According to LDA, TiCo₆Si₂Ge₄ [P-6m2] has an E_f of -0.51 eV atom⁻¹.
At the PET-OMAD-S (machine-learned potential) level, LiAs (lithium monoarsenide) [P6₃/mmc] (remark: without LO-TO splitting) shows an ω_max(Γ) of 586 1/cm.
At the PBE level, Sb3GaAs4 [R3m] (remark: doubtful) shows a c-axis lattice parameter of 62.42 Å.
According to PBE+D3(BJ), W2SSe3 [P2/m] has a mean atomic volume of 19.3 A^3/atom.
According to PBEsol, MgTi₂O₅ (magnesium dititanate) [Cmcm] (in the unit cell of MgZr₂O₅) has a mean nearest-neighbour (NN) spacing of 1.977 Å and an average distance from the Ti site to its 6 nearest neighbors of 2.067 Å.
At the PBEsol level, In₂Ga₃Al₃N₈ [Pm] (-1% biaxial strain parallel to (100)) (remark: doubtful) shows a reciprocal of the direction-averaged inverse hole effective mass of 0.547 m₀.
According to r2SCAN, TaW₆ [C2/m] (-1.2% biaxial strain parallel to (001)) has a lattice parameter along the a axis of 9.958 Å, a lattice parameter b of 3.144 Å, a c-axis lattice parameter of 7.189 Å, a calculated density of 19.13 g cm⁻³, a mean nearest-neighbour (NN) spacing of 2.724 Å and a shortest W–neighbor distance in the first coordination shell of 2.713 Å.
At the RPBE level, Zr₃RuN₄ [P-6m2] (remark: doubtful: it includes the strain energy of another functional's geometry) shows an E_f of -0.96 eV atom⁻¹.
When Zn0.75Mg0.25S (alloy, P63mc) is measured, the band gap is 3.95 eV (film, 300 K, optical transmission). At the HSE06@PBE level, MgZn₃S₄ [Pm] (Pm ordering, 42% unlike pairs) shows a calculated band gap of 3.59 eV.
According to rigid-ion Morse (force field), SnSiO₄ [I4₁/a] has a mean atomic volume of 10.1 A^3/atom.
According to MACE-MPA-0 (machine-learned potential), AuAlTeSe [P4/nmm] has a softest optical mode frequency at q = 0 (negative if unstable) of 18.90 1/cm.
According to CHGNet 0.3.0 (machine-learned potential), rock salt strontium telluride [Fm-3m] (-3.6% biaxial strain parallel to (111), zero out-of-plane strain) has a strain energy per atom of 20.99 meV atom⁻¹ and a ⟨σ_∥⟩ (tension positive) of -2.837 GPa.
At the PET-OMat-S (machine-learned potential) level, MgCd₂ZnTe₄ [Pmmm] (at 3 GPa) shows a mean atomic volume of 25.8 A^3/atom.
At the PBEsol level, VWO₅ [I4mm] (at 4.5 GPa) shows a lattice parameter along the a axis of 5.070 Å, a c-axis lattice parameter of 8.704 Å, a calculated density of 4.673 g cm⁻³, a mean nearest-neighbour (NN) spacing of 1.794 Å, a shortest V–neighbor distance in the first coordination shell of 1.759 Å and a maximum first-shell V–neighbour separation r_max of 1.809 Å.
At the PBE level, Ba2MnNiO6 [P4/mmm] shows a mean atomic volume of 12.5 A^3/atom.
According to PBE, ScBP₂ [Cm] has an E_f of -0.57 eV atom⁻¹.
At the LDA level, Cs2Cu3ZrF12 [R-3m] shows a DOS near E_F (about ±0.4 eV) of 0.312 states/eV per atom, a spin polarization near the Fermi level of -29.14 % and a max. atomic spin moment m_s of 0.300 μB.
At the rev-vdW-DF2 level, W3MoTe8 [P-6m2] (-2.4% uniaxial strain along [11-20]) shows a calculated smallest direct gap of 0.969 eV.
At the PET-OMat-S (machine-learned potential) level, LiCuPbN₂ [P-4m2] shows a mean atomic volume of 13.4 A^3/atom.
At the LDA level, a freestanding sheet of TiZrTaSe₆ (in the unit cell of HfZrTaSe₆) (remark: doubtful) shows a DOS near E_F (about ±0.2 eV) of 0.515 states/eV per atom.
According to PBE, HgZnSn₂O₆ [R3] (-1.2% biaxial strain parallel to (0001)) has a mean atomic volume of 12.8 A^3/atom.
According to PBEsol, Mo₃Mn₃Pt₂ [P-6m2] (uniaxial strain ∥ [1-100]: +0.8%) has a DOS near E_F (about ±0.2 eV) of 0.970 states/eV per atom, a strain energy per atom of 0.782 meV atom⁻¹ and an axial stress under uniaxial loading (tensile positive) of 2.371 GPa.
According to PBE, TiSi2C3 [I-4m2] (+2% biaxial strain in the (001) plane) (remark: without LO-TO splitting) has an ω_max(Γ) of 782 1/cm.
At the r2SCAN level, Sr₂AlNbO₆ (strontium aluminum niobate) [P4/mmm] (in the unit cell of Sr₂ScNbO₆) (remark: doubtful) shows a reciprocal of the direction-averaged inverse hole effective mass of 1.339 m₀.